DFT results

- orthorhombic AsIn3P2(010) slab in Imm2, 6.4 Å film: HSE06 calculated band gap 1.13 eV
- trigonal CoCu in P-3m1: SevenNet-l3i5 (machine-learned potential) elastic constant C44 48.69 GPa, Poisson's ratio (Voigt–Reuss–Hill average) 0.376, polycrystalline longitudinal elastic wave velocity vl 5.547 km/s, S-wave velocity of the polycrystalline material 2.475 km/s, Debye temperature from elastic wave velocities 368.8 K
- monoclinic AlN5Sc4 in C2/m: PBE (remark: doubtful: the gap is so narrow that the bands may be inverted) harmonic average of the effective mass of holes over crystal directions 0.388 m_e
- Cl4MgZn, copper-on-zinc substitution in a sheet, 25% Cu: PBE thickness between the outermost atoms 3.062 Å, mean dopant-site bond length (CN = 6) 2.494 Å, relative change in area per atom 0.221 %
- trigonal C2GeSi2Sn(11-20) slab in P3m1, 3.5 Å film: MACE-MPA-0 (machine-learned potential) surface energy 0.70 J/m²
- trigonal Au2CuSn3 in P-31m: WC electronic DOS in a window of about ±0.4 eV centered on the Fermi energy 0.353 states/eV per atom
- orthorhombic AlNi(001) slab in Pmmn, 5.1 Å film: r2SCAN work function φ 3.85 eV; vs experiment: AlNi (Pm-3m): work function 4.8 eV (single crystal, (110) face)
- cubic HgPtSn(110) slab in F-43m, 11.3 Å film: PBEsol electronic DOS in a window of about ±0.2 eV centered on the Fermi energy 0.507 states/eV per atom